Computed values

Experimentally, Rh (Fm-3m) has a bulk modulus of 270.5 GPa (fcc). Within PBE, Rh (metallic rhodium) is found to have a bulk modulus of 258 GPa.
As measured, CoSi (P213) has a bulk modulus of 207 GPa. B2 cobalt monosilicide was studied in CHGNet 0.3.0 (machine-learned potential) (remark: doubtful: the cell is unstable against strain in DFT), where its bulk modulus equals 382 GPa.